Computed values

At the r²SCAN+rVV10 level, cesium fluoride (CsF3) in P4/mmm, #123 shows a ΔE_f of -1.54 eV atom⁻¹.
According to r²SCAN, strontium beryllium oxide (Sr2Be3O5) in P-6, #174 (non-spin-polarized) has an atomic volume of 12.4 Å3/atom.
According to HSEsol, Na3AuSe2 in R-3c has a computed bandgap energy of 2.87 eV.
According to GGA-PBE, ScTiBe4 intermetallic in F-43m, #216 has a ΔE_f of -0.09 eV atom⁻¹.
According to r²SCAN+rVV10, rubidium calcium indium bromide (RbCa2InBr6) in Pmn21, #31 has a ΔE_f of -1.94 eV atom⁻¹.
At the GGA-PBE level, CoSbAs in P21/c shows an atomic volume of 17.9 Å3/atom.
At the r²SCAN level, IrSi3P3 in Cmc21, #36 shows a net spin moment of 0.00 μ_B/atom.
According to HSE06 with spin-orbit coupling, copper tin sulfide (Cu2SnS3) in Imm2, #44 has a computed bandgap energy of 0.50 eV.
At the r²SCAN level, magnesium nickel copper antimonide (MgNiCuSb) in F-43m, #216 shows a ρ of 7.30 g/cm³, an energy of cohesion of 3.26 eV atom⁻¹ and a Fermi-level density of states of 0.197 per eV per atom.
At the r²SCAN+rVV10 level, Th2AsI2 in R-3m, #166 shows a ΔE_f of -1.42 eV atom⁻¹.
At the r²SCAN level, NaCl-type AgF shows a ρ of 7.07 g/cm³, an energy of cohesion of 3.01 eV atom⁻¹ and a Fermi-level density of states of 0.06 per eV per atom. Experiment gives it a density of 7.076 g/cm³ (293 K) and a cohesive energy of 135.5 kcal/mol (NaCl type).
According to GGA-PBE, MgZr2Cu3 intermetallic in P-3m1, #164 has a computed bandgap energy of 0.00 eV.
According to r²SCAN, NaPbNbTcO6 in Cm has a ρ of 6.96 g/cm³, an energy relative to competing phases of 9 meV/atom and an energy of cohesion of 5.48 eV atom⁻¹.
According to r²SCAN, CaCoNi2 intermetallic in R-3m, #166 has a maximum local moment m_max of 1.99 μB, a magnetic polarization J of 0.52 T, a magnitude of the spin polarisation P at the Fermi energy of 67 % and a magnetic energy difference ΔE = E_other − E_FM (lowest-energy other order) of 23 meV per magnetic atom.
According to r²SCAN+U, VOF in Pmn21, #31 has a net spin moment of 0.67 μ_B/atom.
According to r²SCAN, calcium copper iridium oxide (CaCu3Ir4O12) in Im-3, #204 has an atomic volume of 10.4 Å3/atom.
According to HSE, Li2CaSiO4 in I-42m, #121 has a computed bandgap energy of 7.21 eV.
At the r²SCAN level, Na5InS4 in P21212 shows an atomic volume of 24.4 Å3/atom.
At the r²SCAN level, manganese cobalt boride (MnCoB8) in P2/m, #10 shows a ρ of 4.62 g/cm³, an energy relative to competing phases of 47 meV/atom, an energy of cohesion of 5.88 eV atom⁻¹ and a Fermi-level density of states of 0.20 per eV per atom.
At the HSE06+D3 level, As2O3 in R3m, #160 shows an atomic volume of 17.7 Å3/atom. Measurements on As2O3 (P21/c) find a volume of 15.30 Å³/atom (diffraction).
At the HSE level, Mg2GaSi2N5 in P21, #4 shows a computed direct band gap of 5.14 eV.
At the r²SCAN+rVV10 level, cesium chromium chloride (CsCrCl3) in Pm-3m, #221 shows a net spin moment of 0.80 μ_B/atom.
At the r²SCAN level, lutetium manganese boride (LuMn2B2) in I4/mmm, #139 shows an atomic volume of 11.7 Å3/atom.
At the r²SCAN level, NbIBr3 in P-1 shows a net spin moment of 0.00 μ_B/atom.
At the r²SCAN+rVV10 level, cesium manganese phosphide (CsMnP) in P4/nmm, #129 shows a net spin moment of 0.00 μ_B/atom.
According to r²SCAN+D4, zabuyelite (Li2CO3) in C2/c has a computed bandgap energy of 5.83 eV. As measured, Li2CO3 (C2/c) has an optical gap of 7.5 eV (roughly, between 7.1 and 7.6 eV by the onset's assumed shape, at 295 K, by reflection electron energy loss spectroscopy).
According to r²SCAN, sodium lithium gold antimonide (Na2Li3AuSb2) in P63/mmc, #194 has a shear modulus of elasticity of 11 GPa and a modulus of elasticity of 29 GPa.
According to GGA-PBE, lithium copper germanide (Li7CuGe2) in R-3m, #166 has a ΔE_f of -0.30 eV atom⁻¹.
At the GGA-PBE level, Sr2Sc2B4O11 in P-1, #2 shows a ΔE_f of -2.93 eV atom⁻¹.
According to r²SCAN, Hf3Co4Sn intermetallic in P4/mmm, #123 has a net spin moment of 0.50 μ_B/atom.
At the HSE level, perovskite KMgF3 in Pm-3m, #221 shows a computed bandgap energy of 9.46 eV.
According to r²SCAN, sodium terbium oxide (NaTbO2) in C2/m, #12 has an atomic volume of 13.8 Å3/atom.